Crystal & Symmetry & Case & lab value & Theory & Remark & Result \\
\hline
WMo3S3Se5 & P3m1 & +1.6% biaxial strain in the (0001) plane & - & PBE+D3(BJ) & - & volume per atom 19 Å³ per atom \\
CaHBr (calcium hydride bromide) & - & 2D slab & - & PBEsol & - & E$_{vac}$ − E$_{VBM}$ 6.8 eV \\
Ge5C & Imm2 & - & - & LDA & - & D(E) averaged from about 0.2 eV below to about 0.2 eV above E$_{F}$ 0.067 states/eV per atom \\
GaIn$_{3}$S$_{2}$Se$_{2}$ & P3m1 & -3.6% biaxial strain in the (0001) plane & - & LDA & - & harmonic mean of the directional hole effective masses 0.406 m0 \\
CoNiSi$_{4}$Zr$_{2}$ & Pm & -0.75% biaxial strain in the (001) plane & - & PBEsol & - & length of lattice vector a 5.148 Å; unit-cell parameter b 3.664 Å; lattice parameter c 6.145 Å; theoretical density 5.912 g cm⁻³; mean nearest-neighbour (NN) spacing 2.384 Å; shortest Ni–neighbor distance in the first coordination shell 2.277 Å \\
ZnIn2Se4 & Fd-3m & - & - & r2SCAN+D3(BJ) & doubtful: it includes the strain energy of another functional's geometry & formation enthalpy -0.7 eV per atom \\
GeSb$_{2}$Te$_{4}$ (GST124) & - & 2D slab & - & r²SCAN & - & E$_{vac}$ − E$_{CBM}$ 4.2 eV \\
AsBrNaY & P4/mmm & - & - & PBEsol & - & minimum optical phonon frequency ω$_{min}$ at the Γ point (imaginary modes negative) 61.50 cm-1 \\
SbBr$_{3}$ (antimony tribromide) & C2/m & -1.6% uniaxial strain along [100] & unstrained SbBr3 (phase not stated): density = 4.35 g/cm³ (298 K) & PBE+D3(BJ) & - & length of lattice vector a 6.868 Å; unit-cell parameter b 12.17 Å; lattice parameter c 6.809 Å; theoretical density 4.468 g cm⁻³; mean nearest-neighbour (NN) spacing 2.823 Å; shortest Sb–neighbor distance in the first coordination shell 2.820 Å \\
Ge$_{2}$SSe & R$\bar{3}$m & - & - & rev-vdW-DF2 & - & volume per atom 21 Å³ per atom \\
fluorite-type cobalt disilicide & Fm$\bar{3}$m & +0.75% biaxial strain in the (001) plane & unstrained CoSi2 (Fm-3m): volume = 12.87 Å³/atom (diffraction) & PET-OMAD-S (machine-learned potential) & - & volume per atom 13 Å³ per atom \\
MoS$_{7}$SeTa$_{3}$ & P3m1 & - & - & rev-vdW-DF2 & - & calculated band gap 0.0 eV \\
FeIn$_{2}$O$_{6}$Ru & R3 & on the lattice of Bi2RuFeO6 & - & PBEsol & doubtful & magnetic moment 0.3 μ_B/atom \\
HgLi$_{3}$ & Fm$\bar{3}$m & - & - & PBEsol & - & minimum optical phonon frequency ω$_{min}$ at the Γ point (imaginary modes negative) 171.6 cm-1 \\
alpha-sodium aluminate & - & +0.5% uniaxial strain along [1-100] & - & PBE0@PBE & - & calculated band gap 7.1 eV \\
Mo$_{3}$S$_{8}$W & Imm2 & +1% biaxial strain in the (010) plane & - & optB88-vdW & - & E$_{strain}$ 3.078 meV/atom; avg. in-plane stress (+ = tension) 2.626 GPa \\